DFT results

We ran r2SCAN on Bi2Sn2Ni3 (space group C2/m) and found that its DOS within ~0.2 eV of E_F is 0.431 states/eV per atom. When NiRuNb2Si2 (space group R-3m) is calculated with vdW-DF-cx, the V/N is 16.3 Å^3/atom. We ran PET-OMat-S (machine-learned potential) on Cu5Co6Ru3 (space group P3m1) (-1% uniaxial strain along [0001]) and found that its V/N is 11.9 Å^3/atom. When cubic TaBiBa2O6 (space group Fm-3m) (+2% uniaxial strain along [001]) is calculated with PET-OMat-S (machine-learned potential), the energy difference ΔE with respect to the unstrained lattice is 4.107 meV per atom and the uniaxial stress (tension positive) is 3.888 GPa. When BN (space group F-43m) is calculated with HSEsol, the calculated bandgap energy is 5.70 eV. In the lab, BN (F-43m) shows a band gap of 6.4 eV (zincblende, 300 K, indirect). When rocksalt AgBr (space group Fm-3m) (started as P21/m) is calculated with PBEsol, the Debye temperature from elastic constants is 147.5 K. Experimentally, AgBr (Fm-3m) has a Debye temperature of 150 K. We ran SevenNet-l3i5 (machine-learned potential) on hcp Pt (space group P63/mmc) and found that its E − E_fcc is 32.00 meV per atom. When NaLaZr2O6 (space group Pmma) (Pmma order with 67% unlike pairs) is calculated with PBEsol, the harmonic mean of the directional hole effective masses is 1.772 m₀, the highest Γ-point phonon frequency of the simulation cell is 784.2 cm⁻¹ and the ΔE vs. Imm2 order is -11.35 meV per atom. When HgPt2S3 (space group P-3m1) is calculated with LAK (remark: doubtful: it includes the strain energy of another functional's geometry), the E_form is -0.42 eV atom⁻¹. When V3Sc3N8 (space group P-6) is calculated with PET-OMat-S (machine-learned potential), the compression modulus is 125 GPa. When beta-H2CdO2 (-1.5% uniaxial strain along [0001]) is calculated with MACE-MPA-0+D3(BJ) (machine-learned potential) (remark: without LO-TO splitting), the highest Γ-point phonon frequency is 3714 cm⁻¹. When unstrained H2CdO2 (P-3m1) is measured, the highest zone-centre phonon is 3607 cm⁻¹ (powder, infrared absorption). When FeIn2S4 (space group Fd-3m) (spins alternating (001) planes) is calculated with LDA, the magnetic moment per atom is 0.00 μ_B/atom. We ran PBE on Pb2ZrTiO6 (space group I4mm) (-2.4% biaxial strain in the (001) plane) and found that its energy difference ΔE with respect to the unstrained lattice is 6.474 meV per atom and its mean in-plane stress σ_∥ (positive = tensile) is -1.944 GPa. When Ru5Co3Ni2 (space group Cmmm) is calculated with MACE-MPA-0 (machine-learned potential), the E_form is 0.18 eV atom⁻¹. We ran PBE on Ta2SiGe (space group Pmmm) (at 6 GPa) and found that its d_max from Ge to its first coordination shell is 2.603 Å and its relative volume variation is -3.257 %. When TaAlO4 (space group I4_1/amd) is calculated with PBEsol, the E_form is -2.90 eV atom⁻¹.